Computed values

2H-ScCuO2 in P6_3/mmc (shear strain of +3.38% between the [0001] and [11-20] directions) was studied in r²SCAN (remark: without LO-TO splitting), where its highest Γ-point phonon frequency equals 748 1/cm.

Within r2SCAN+D3(BJ), trigonal HfZr2S4Se2 in P-3m1 is found to have a cell volume per atom of 24 Å³ per atom.

tetragonal Sc2SbTe in P4/mmm was studied in HSE, where its compression modulus equals 72 GPa.

Within GGA-PBEsol, monoclinic MoCu2Al in P2/m is found to have a compression modulus of 169 GPa.

Hf4Ir4Bi3Sb in P-43m was studied in GGA-PBEsol, where its v_t (polycrystal) equals 2.089 km/s and its elastic-constant Debye temperature T_D equals 250.9 K.

Within GGA-PBEsol, orthorhombic PtPd3 in Pmm2 is found to have a ρ(300 K) of 20 μΩ cm.

VCoGe in P63/mmc (-1.6% biaxial strain in the (0001) plane) was studied in HSE (remark: without LO-TO splitting), where its highest Γ-point phonon frequency equals 330 1/cm.

orthorhombic VB (vanadium monoboride) in Pnma was studied in SevenNet-0 (machine-learned potential), where its cell volume per atom equals 9 Å³ per atom. When VB (Cmcm) is measured, the volume is 9.16 Å³/atom (295 K, diffraction).

SrCaTe2 in P4/mmm was studied in HSE, where its theoretical E_g equals 2.4 eV.

tetragonal In2Ga2AlP5 in I-4m2 was studied in GFN1-xTB (tight binding), where its Hill-averaged shear modulus G_H equals 32.53 GPa, its E_VRH equals 84.77 GPa, its elastic stiffness coefficient c11 equals 123.2 GPa, its elastic stiffness coefficient c12 equals 35.55 GPa, its elastic stiffness coefficient c13 equals 56.89 GPa and its elastic stiffness coefficient c33 equals 99.95 GPa.

trigonal VWCN in P3m1 was studied in GGA-PBEsol (remark: without LO-TO splitting), where its highest Γ-point phonon frequency equals 731 1/cm.

orthorhombic CaCu2O3 in Pmmn was studied in r²SCAN, where its cell volume per atom equals 12 Å³ per atom.

orthorhombic TaNbN2 in Pmm2 was studied in PET-MAD-S 1.6 (machine-learned potential), where its cell volume per atom equals 11 Å³ per atom.

cubic NaMoTl2F6 in Fm-3m ((111) plane strained biaxially by +2%) was studied in GGA-PBEsol (remark: without LO-TO splitting), where its highest Γ-point phonon frequency equals 517 1/cm.

Heusler TiNi2In was studied in r²SCAN, where its compression modulus equals 164 GPa.

Within PET-OMAD-S (machine-learned potential), MoRh6Si in P4/mmm is found to have an elastic stiffness coefficient c44 of 180.0 GPa, a Poisson's ratio from the Hill-averaged bulk and shear moduli of 0.284, an isotropic aggregate V_P of 6.301 km/s, a v_t (polycrystal) of 3.460 km/s and an elastic-constant Debye temperature T_D of 483.2 K.

Within rSCAN, TaRu4CN4 in P3m1 (on the lattice of TaMo4CN4) is found to have a density of electronic states g(E) within roughly 0.2 eV on either side of the Fermi level of 0.773 states/eV per atom.

trigonal SrCa2O3 in P-3m1 (P = 6 GPa) was studied in r²SCAN, where its static dielectric constant κ equals 13.

tetragonal CuAgHgI4 in I-4 was studied in BEEF-vdW, where its directional harmonic mean hole mass ⟨1/m_h*⟩⁻¹ equals 0.631 m_0, its largest normal-mode wavenumber at the simulation cell's Brillouin-zone center equals 117.4 1/cm and its enthalpy of mixing ΔH_mix from the I-42m end members Ag2HgI4 and Cu2HgI4 equals -1.285 meV/atom.

monoclinic CaMg3SnN4 in Cm was studied in r²SCAN (remark: without LO-TO splitting), where its highest Γ-point phonon frequency equals 714 1/cm.

rhombohedral NaScTiPbO6 in R3 was studied in PBEsol+DMFT, where its largest long-lived d-shell local moment in the paramagnetic state equals 0.000 Bohr magnetons and its largest unscreened (instantaneous) d-shell local moment equals 1.172 Bohr magnetons.

orthorhombic AgPt2Cu in Pmmm was studied in LDA, where its density of electronic states g(E) within roughly 0.2 eV on either side of the Fermi level equals 0.927 states/eV per atom and its ⟨v_F⟩ equals 3.857 10⁵ m/s.

MgIr3 in Imm2 (at 12 GPa) was studied in PET-OMat-S (machine-learned potential), where its lowest optical phonon frequency at Γ (imaginary shown as negative) equals 132.2 1/cm.

Within PBEsol+DMFT, rhombohedral CuCd2Zn3O6 in R3 is found to have a largest long-lived d-shell local moment in the paramagnetic state of 0.943 Bohr magnetons and a largest unscreened (instantaneous) d-shell local moment of 0.977 Bohr magnetons.